{"compound": "Co3Al2", "space_group": "R-3m", "method": "r²SCAN", "net moment [μB per atom]": 0.7}
{"compound": "cubic BTO", "space_group": "Pm-3m", "system": "P = 8 GPa", "method": "r²SCAN", "volume [Å³ per atom]": 12, "lab value": "BaTiO3 (Pm-3m) at ambient pressure: volume 12.89 Å³/atom (diffraction)"}
{"compound": "ScGaF6", "space_group": "R-3", "method": "GGA-PBEsol", "remark": "doubtful: two programs disagree under PBEsol", "mean electron mass [electron masses]": 1.28}
{"compound": "CsMgZn3As3", "space_group": "Pmm2", "method": "r²SCAN", "hole mass (harmonic mean over directions) [m_e]": 0.327, "median energy of the optical transitions [eV]": 3.986}